First-principles data

As measured, undoped Ba5Nb4O15 (layered perovskite, P-3m1) has a band gap of 3.85 eV. According to HSE06, Ta at the Nb position (Ta(Nb)) (3-fold site) in hexagonal perovskite Ba₅Nb₄O₁₅ (site fraction 1/4) has a calculated maximum bandgap in the neighbourhood of the Fermi energy of 4.062 eV and a calculated energy of the lowest unoccupied state relative to the highest occupied state of 4.062 eV.
According to r2SCAN, Sn at a substitutional site (Sn(Ge)) (site 1 of 2) in germanium (Ge) in P4₃2₁2 (site fraction 1/48) has a calculated maximum bandgap in the neighbourhood of the Fermi energy of 0.637 eV and a calculated energy of the lowest unoccupied state relative to the highest occupied state of 0.637 eV.
According to PBE0, La2TeH4 in R-3m has a calculated maximum bandgap in the neighbourhood of the Fermi energy of 3.207 eV and a calculated energy of the lowest unoccupied state relative to the highest occupied state of 3.207 eV.
At the B3PW91 level, a neutral Sn vacancy (V(Sn)) in BrCsF₂Sn in Cm (35 atoms/cell) shows a calculated maximum bandgap in the neighbourhood of the Fermi energy of 3.973 eV and a calculated energy of the lowest unoccupied state relative to the highest occupied state of 3.973 eV.
At the LDA level, a neutral At vacancy (V(At)) (next to 3 K and 3 Rb) in At₃KRb₂ in P3̄m1 (24 atoms/cell) shows a calculated maximum bandgap in the neighbourhood of the Fermi energy of 2.462 eV and a calculated energy of the lowest unoccupied state relative to the highest occupied state of 0.000 eV.
Experiment gives La2MoO6 (I41/acd) an optical gap of 3.65 eV (at an unstated temperature, by reflection spectroscopy, on a powder). According to HSE06, Co substituting for Mo in La2MoO6 in I41/acd (1 in 4) has a calculated maximum bandgap in the neighbourhood of the Fermi energy of 1.413 eV, a calculated energy of the lowest unoccupied state relative to the highest occupied state of 1.329 eV, a total spin magnetic moment of the cell of 1 Bohr magnetons and a maximum site-projected spin moment of 0.659 Bohr magnetons.
According to HSE06, Al at the Zn position (Al(Zn)) (site 1 of 4) in Cd₂S₅SeZn₄ in R3m (site fraction 1/16) has a calculated maximum bandgap in the neighbourhood of the Fermi energy of 1.502 eV and a calculated energy of the lowest unoccupied state relative to the highest occupied state of 0.000 eV.
At the r²SCANh level, neutral interstitial H (Hᵢ) in AgCsF₆Zr in P312 (27 atoms/cell) shows a calculated maximum bandgap in the neighbourhood of the Fermi energy of 3.391 eV, a calculated energy of the lowest unoccupied state relative to the highest occupied state of 1.657 eV, a total spin magnetic moment of the cell of 1 Bohr magnetons and a maximum site-projected spin moment of 0.262 Bohr magnetons.
As measured, undoped V2O5 (Pmmn) has an optical gap of 2.31 eV (powder, diffuse reflectance). According to r2SCAN, Sc at the vanadium position (Sc(V)) in α-vanadium pentoxide in Pmmn (site fraction 1/8) (remark: doubtful) has a calculated maximum bandgap in the neighbourhood of the Fermi energy of 1.348 eV and a calculated energy of the lowest unoccupied state relative to the highest occupied state of 1.348 eV.
According to HSE06, BaCl₅Gd in C2/c has a calculated maximum bandgap in the neighbourhood of the Fermi energy of 5.239 eV, a calculated energy of the lowest unoccupied state relative to the highest occupied state of 5.239 eV and a maximum site-projected spin moment of 7.003 Bohr magnetons.
According to HSE06, Zr at the La position (Zr(La)) in LaO₂ in Immm (site fraction 1/10) has a calculated maximum bandgap in the neighbourhood of the Fermi energy of 2.365 eV, a calculated energy of the lowest unoccupied state relative to the highest occupied state of 2.365 eV, a total spin magnetic moment of the cell of 1 Bohr magnetons and a maximum site-projected spin moment of 0.381 Bohr magnetons.
At the r2SCAN level, S at the Br position (S(Br)) (next to 2 Mg and 1 Ni) in Br₆Mg₂Ni in C2/m (site fraction 1/18) shows a calculated maximum bandgap in the neighbourhood of the Fermi energy of 2.502 eV and a calculated energy of the lowest unoccupied state relative to the highest occupied state of 0.734 eV.
At the LDA level, neutral interstitial H (Hᵢ) in Al₂AsP in P1 (32 atoms/cell) shows a calculated maximum bandgap in the neighbourhood of the Fermi energy of 0.996 eV and a calculated energy of the lowest unoccupied state relative to the highest occupied state of 0.000 eV.
When undoped Zr3N4 (cubic (c-Zr3N4), I-43d) is measured, the band gap is 1.6 eV. According to HSE06, Fe at the Zr position (Fe(Zr)) in c-zirconium(IV) nitride (site fraction 1/12) (remark: doubtful: the moment doesn't fit the electron count, so bands are partly filled on this k-mesh) has a calculated maximum bandgap in the neighbourhood of the Fermi energy of 0.340 eV, a calculated energy of the lowest unoccupied state relative to the highest occupied state of 0.000 eV, a total spin magnetic moment of the cell of 4.25 Bohr magnetons and a maximum site-projected spin moment of 3.694 Bohr magnetons.
According to r²SCAN+rVV10, PtS₃SeTi in Cm has a calculated maximum bandgap in the neighbourhood of the Fermi energy of 0.505 eV and a calculated energy of the lowest unoccupied state relative to the highest occupied state of 0.505 eV.
According to HSE06, AsIn₄P₃ in Pm has a calculated maximum bandgap in the neighbourhood of the Fermi energy of 1.108 eV and a calculated energy of the lowest unoccupied state relative to the highest occupied state of 1.108 eV.
Experiment gives undoped LaTaN2O (monoclinic perovskite, C2/m) a band gap of 1.95 eV (powder, UV-vis diffuse reflectance). At the r²SCAN+D3(BJ) level, Lu substituting for La (8-fold site) in LaTaN2O in Pmc21 (1 in 8) shows a calculated maximum bandgap in the neighbourhood of the Fermi energy of 1.459 eV and a calculated energy of the lowest unoccupied state relative to the highest occupied state of 1.459 eV.
At the HSE06 level, Cl substituting for I in CsH2I in Pmmn (1 in 8) shows a calculated maximum bandgap in the neighbourhood of the Fermi energy of 5.451 eV and a calculated energy of the lowest unoccupied state relative to the highest occupied state of 5.451 eV.
As measured, Mg0.5Zn0.5O (alloy) has a band gap of 4.5 eV (film). According to r2SCAN, Cl at the O position (Cl(O)) (next to 5 Mg and 1 Zn) in MgO₂Zn in C2/m (site fraction 1/18) has a calculated maximum bandgap in the neighbourhood of the Fermi energy of 2.538 eV and a calculated energy of the lowest unoccupied state relative to the highest occupied state of 0.000 eV.
At the HSE06 level, Ag substituting for Au in RbKAu2S2 in Amm2 (25% Ag) shows a calculated maximum bandgap in the neighbourhood of the Fermi energy of 2.933 eV and a calculated energy of the lowest unoccupied state relative to the highest occupied state of 2.933 eV.
According to PBEsol, a neutral S vacancy (V(S)) (site 2 of 2) in CuIrS₂ in P2₁/m (32 atoms/cell) has a calculated maximum bandgap in the neighbourhood of the Fermi energy of 0.834 eV and a calculated energy of the lowest unoccupied state relative to the highest occupied state of 0.834 eV.
At the DD-PBE0 level, As₂Cs₂Ge in Ibam shows a calculated maximum bandgap in the neighbourhood of the Fermi energy of 1.843 eV and a calculated energy of the lowest unoccupied state relative to the highest occupied state of 1.843 eV.
According to PBEsol, Tl at the In position (Tl(In)) in In₂P₄Sr₃ in Pnnm (25% Tl doping) has a calculated maximum bandgap in the neighbourhood of the Fermi energy of 0.380 eV and a calculated energy of the lowest unoccupied state relative to the highest occupied state of 0.380 eV.
At the HSE06 level, As₂Ga₂In₅P₅ in Cm shows a calculated maximum bandgap in the neighbourhood of the Fermi energy of 0.905 eV and a calculated energy of the lowest unoccupied state relative to the highest occupied state of 0.905 eV.